Simulation summary

Experiment gives Cu3CdTi4O12 (Im-3) a = 7.384 Å (ceramic). We ran HSEsol on Cu3CdTi4O12 in Im-3 and found that its unit-cell edge length a is 7.312 Å.

When Mo$_5$Ge$_3$ in P6$_3$/mcm, #193 is calculated with rev-vdW-DF2, the unit-cell edge length a is 7.421 Å and the unit cell dimension c is 5.120 Å.

When W$_5$B$_{21}$ in P6$_3$/m, #176 is calculated with HSEsol, the unit-cell edge length a is 8.921 Å and the unit cell dimension c is 6.291 Å.

As measured, HgBaS2 (Pmc21) has a = 4.217, b = 14.409, c = 7.335 Å (296 K, diffraction, on the paper's own axes). When HgBaS$_2$ in Pmc2$_1$, #26 is calculated with DFT (PBEsol), the unit-cell edge length a is 4.195 Å, the unit-cell edge length b is 14.224 Å and the unit cell dimension c is 7.268 Å.

In the lab, NaInTe2O6 (Pbca) shows a = 8.265, b = 13.568, c = 10.673 Å (298 K, diffraction, on the paper's own axes). We ran r2SCANh on NaInTe$_2$O$_6$ in Pbca, #61 and found that its unit-cell edge length a is 8.304 Å, its unit-cell edge length b is 13.610 Å and its unit cell dimension c is 10.630 Å.

When Pd2LiGe (Fm-3m) is measured, a = 6.008 Å (Heusler L21, 300 K, powder XRD). When Heusler Pd$_2$LiGe in Fm$\bar{3}$m, #225 is calculated with BEEF-vdW, the unit-cell edge length a is 6.126 Å.

Experimentally, IrMn3 (Pm-3m) has a = 3.78 Å (L12 (AuCu3 type)). We ran revPBE+D3 on L12-ordered IrMn$_3$ and found that its unit-cell edge length a is 3.644 Å.

Experimentally, RbBO2 (R-3c) has a = 13.157, c = 7.743 Å (293 K). We ran DFT (r2SCAN) on rubidium metaborate (RbBO$_2$) in R$\bar{3}$c, #167 and found that its unit-cell edge length a is 13.201 Å and its unit cell dimension c is 7.752 Å.

Experiment gives HfO2 (P21/c) a = 5.117, b = 5.175, c = 5.291 Å (on the paper's own axes). When monoclinic HfO2 in P21/c is calculated with r2SCAN0, the unit-cell edge length a is 5.100 Å, the unit-cell edge length b is 5.162 Å, the unit cell dimension c is 5.273 Å and the angle between the a and c axes is 99.40 degrees.

When inyoite (CaB$_3$O$_3$(OH)$_5$·4H$_2$O) is calculated with BLYP, the unit-cell edge length a is 8.495 Å, the unit-cell edge length b is 12.488 Å, the unit cell dimension c is 10.829 Å and the angle between the a and c axes is 113.24 degrees.

When In4Se3 (Pnnm) is measured, a = 12.308 Å (single crystal, single-crystal X-ray diffraction, on the paper's own axes). When In4Se3 in Pnnm is calculated with DFT-LDA, the unit-cell edge length a is 12.104 Å, the unit-cell edge length b is 14.751 Å and the unit cell dimension c is 4.082 Å.

When Ca3WO6 (P21/c) is measured, a = 5.54, b = 5.79 Å (powder XRD, on the paper's own axes). When double perovskite tricalcium tungstate is calculated with rev-vdW-DF2, the unit-cell edge length a is 5.526 Å, the unit-cell edge length b is 5.820 Å, the unit cell dimension c is 9.694 Å and the angle between the a and c axes is 124.44 degrees.

In the lab, MnRu2Si (Fm-3m) shows a = 5.887 Å (powder). When Heusler MnRu$_2$Si is calculated with DFT (PBE), the unit-cell edge length a is 5.909 Å.

When InTi2C (P63/mmc) is measured, a = 3.13, c = 14.06 Å (MAX phase). We ran DFT (r2SCAN) on InTi$_2$C MAX phase and found that its unit-cell edge length a is 3.132 Å and its unit cell dimension c is 14.138 Å.

We ran HSEsol on barium orthotitanate (Ba$_2$TiO$_4$) in P2$_1$/c, #14 and found that its unit-cell edge length a is 6.091 Å, its unit-cell edge length b is 7.593 Å, its unit cell dimension c is 11.718 Å and its angle between the a and c axes is 117.28 degrees.

Experiment gives BaClF (P4/nmm) a = 4.391 Å (PbFCl type). When PbFCl-type barium chloride fluoride is calculated with HSEsol, the unit-cell edge length a is 4.346 Å and the unit cell dimension c is 7.157 Å.